Calculated properties

| Compound | Space group | Case | Functional | Calculated band gap [eV] | experiment |
|---|---|---|---|---|---|
| Cu2Sb-type MnAlGe | P4/nmm | - | DFT-r2SCAN | 0.00 | band gap = 0 eV (metallic, no gap) |
| LiTiO(PO4) | Pna21 | - | DD-r²SCANH | 6.41 | - |
| RbLaO2 | P63/mmc | - | DFT-HSE06 | 4.96 | - |
| PbGeTeO6 | P312 | - | DFT-HSE06 | 3.46 | - |
| CsLiMoO4 | F-43m | start: HSE06 | GW (G₀W₀@HSE06) | 7.59 | optical gap = 4.2 eV (single crystal, optical absorption edge) |
| Na3TlI4 | Cmcm | - | DFT-HSE06 | 2.79 | - |
| Rb2TiCl4F2 | C2/m | - | DFT-HSE06 | 3.49 | - |
| Lu2SiI2 | R-3m | - | DFT-HSE06 | 0.45 | - |
| Na2ThAs2 | P63/mmc | - | DFT-r2SCAN | 0.87 | - |
| BaY2NiO5 | P4/mbm | no spin | DFT-r2SCAN | 2.09 | BaY2NiO5 (Immm): band gap = 2.3 eV (photoemission and inverse photoemission) |
| Rh2PbSi | Pmmn | - | DFT-r2SCAN | 0.00 | - |
| RbGeBr3 | Pna21 | - | DD-r²SCANH with spin-orbit coupling | 3.30 | RbGeBr3 (perovskite): band gap = 2.74 eV |
| CeOs2RhB2 | Cmmm | - | DFT-r2SCAN | 0.00 | - |
| TlSbO2 | C2/m | - | DFT-HSE06 | 2.67 | - |
| KSbO2 | C2/c | - | DFT-HSE06 | 2.93 | - |
| TaReO6 | R-3 | - | DD-r²SCANH with spin-orbit coupling | 2.15 | - |
| ThTeF2 | Pmmn | - | DFT-HSE06 | 2.11 | - |
| YO(NO3) | Pcca | - | r²SCAN+rVV10 | 3.30 | - |
| PbHgF6 | R-3 | - | DFT-HSE06 | 3.11 | - |
| Ni2SbTe | P-6m2 | - | DFT-r2SCAN | 0.00 | - |
| chalcopyrite MgSiAs2 | - | - | DFT-HSE06 | 1.80 | band gap = 1.83 eV |
| NbN | Fm-3m | - | DFT-r2SCAN | 0.00 | band gap = 0 eV (a metal, no gap) |
| Pb2MoO5 | C2/m | - | DFT-r2SCAN | 3.11 | band gap = 4.25 eV (single crystal, optical absorption edge) |
| PbSbF9 | R-3 | - | DFT-HSE06 | 3.60 | - |
| Nb2In5 | P4/mbm | spin-paired calculation | r²SCAN+rVV10 | 0.00 | - |
| NbIO6 | P21 | - | DFT-HSE06 | 2.88 | - |
| Au3NbTe4 | P-43m | - | DFT-HSE06 | 1.57 | - |
| LaNiGaGe2 | I4mm | - | DFT-r2SCAN | 0.00 | - |
| KInO2 | R-3m | - | DFT-r2SCAN | 2.84 | - |
| SiC | Pnnm | - | DFT-HSE06 | 3.23 | SiC (6H): band gap = 3.03 eV (indirect; same value listed for 0 K and room temperature) |
| ZrNF | P21/m | - | DFT-HSE06 | 3.01 | - |
| Ba2PI | R-3m | - | DFT-HSE06 | 1.92 | - |